At the r²SCAN level, Pt4SiGe3 [Pm] shows a volume per atom of 16.1 Å³/atom.
According to r²SCAN, MgCo2O4 [Pmmn] has a volume per atom of 9.5 Å³/atom.
At the PBEsol level, Zn<sub>2</sub>SSe [P3m1] (-0.75% [0001] uniaxial strain) shows a volume per atom of 20.7 Å³/atom.
According to PBEsol, LiAgTa<sub>2</sub>O<sub>6</sub> [R32] (-1.5% equibiaxial strain in (0001)) has a volume per atom of 11.2 Å³/atom.
At the PET-MAD-S 1.6 (machine-learned potential) level, Ta2W2MoN5 [P3m1] shows a volume per atom of 10.4 Å³/atom.
At the PET-MAD-S 1.6 (machine-learned potential) level, Li8SiGeO8 [Amm2] shows a volume per atom of 9.2 Å³/atom.
At the PBE level, Pd4Al3Ge [R3] shows a volume per atom of 15.0 Å³/atom.
According to PET-MAD-S 1.6 (machine-learned potential), In<sub>4</sub>B<sub>4</sub>As<sub>3</sub>Sb<sub>5</sub> [Pmm2] has a volume per atom of 23.4 Å³/atom.
At the PBE level, LuAu<sub>2</sub>In [Fm-3m] shows a volume per atom of 20.8 Å³/atom. As measured, LuAu2In (Fm-3m) has a volume of 19.84 Å³/atom (diffraction).
At the PBE level, beta-MnO2 [P42/mnm] (-1% biaxial strain in the (100) plane) shows a volume per atom of 9.4 Å³/atom. When unstrained MnO2 (P42/mnm) is measured, the volume is 9.21 Å³/atom (diffraction).
At the PBE level, Sc<sub>2</sub>InBN<sub>4</sub> [R-3m] shows a volume per atom of 10.4 Å³/atom.
At the PET-MAD-S 1.6 (machine-learned potential) level, Ag<sub>5</sub>NiSn<sub>2</sub> [Pmm2] (pressurized to 12 GPa) shows a volume per atom of 16.0 Å³/atom.
At the PET-MAD-S 1.6 (machine-learned potential) level, YPd3Ge [P4mm] (+1% biaxial strain in the (001) plane) shows a volume per atom of 18.6 Å³/atom.
According to SevenNet-l3i5 (machine-learned potential), PtAgCuAl [Pmmm] (+0.8% [010] uniaxial strain) has a volume per atom of 14.8 Å³/atom.
At the LDA level, orthorhombic NiGe (-1.5% [001] uniaxial strain) shows a volume per atom of 12.7 Å³/atom. As measured, unstrained NiGe (Pnma) has a volume of 13.40 Å³/atom (diffraction).
At the SevenNet-0 (machine-learned potential) level, SnSi<sub>3</sub>O<sub>8</sub> [C2/m] (+1% equibiaxial strain in (100)) shows a volume per atom of 9.2 Å³/atom.
According to PBEsol, GaAl<sub>3</sub>O<sub>6</sub> [R3] (+3% [0001] uniaxial strain) has a volume per atom of 9.0 Å³/atom.
At the RPBE level, Ga<sub>3</sub>Al<sub>3</sub>P<sub>5</sub>As [P3m1] (+0.5% equibiaxial strain in (0001)) shows a volume per atom of 22.2 Å³/atom.
According to SevenNet-0 (machine-learned potential), Ge<sub>3</sub>Si<sub>5</sub> [Pmm2] has a volume per atom of 21.5 Å³/atom.
According to PBEsol, ZrMoH [Amm2] has a volume per atom of 13.0 Å³/atom.
According to PBEsol, EuCoPdAl9 [P-6m2] has a volume per atom of 17.7 Å³/atom.
According to PBE, Sc<sub>2</sub>GaN<sub>3</sub> [P-3m1] (-2.25% equibiaxial strain in (0001)) has a volume per atom of 10.6 Å³/atom.
At the MACE-MPA-0 (machine-learned potential) level, Cs<sub>2</sub>HgSe [Pm-3m] shows a volume per atom of 44.9 Å³/atom.
At the PBEsol level, GeO2 [Ima2] shows a volume per atom of 19.2 Å³/atom. Experimentally, GeO2 (P42/mnm) has a volume of 9.22 Å³/atom (diffraction).
According to PBE, Sn<sub>3</sub>Ge<sub>3</sub>Si<sub>4</sub> [Imm2] (+0.75% [010] uniaxial strain) has a volume per atom of 25.8 Å³/atom.
According to PET-OMat-S (machine-learned potential), LaPd2In [P63/mmc] has a volume per atom of 22.4 Å³/atom. As measured, it has a volume of 21.84 Å³/atom (293 K, diffraction).
According to MACE-MPA-0 (machine-learned potential), B20 RuSi has a volume per atom of 13.2 Å³/atom.
At the BLYP level, Na<sub>2</sub>SeO [P-6m2] (pressurized to 5 GPa) shows a volume per atom of 17.8 Å³/atom.
At the EAM (force field) level, Cu4PtNi2Al [R-3m] shows a volume per atom of 12.3 Å³/atom.
At the r2SCAN+D3(BJ) level, HfPtS2Se2 [P3m1] (-1% uniaxial strain along [1-100]) shows a volume per atom of 22.2 Å³/atom.
According to LDA, Ga5BAs6 [P3m1] has a volume per atom of 21.0 Å³/atom.
At the PBEsol level, Hf<sub>3</sub>Nb<sub>2</sub>Se<sub>10</sub> [I4/mmm] shows a volume per atom of 21.8 Å³/atom.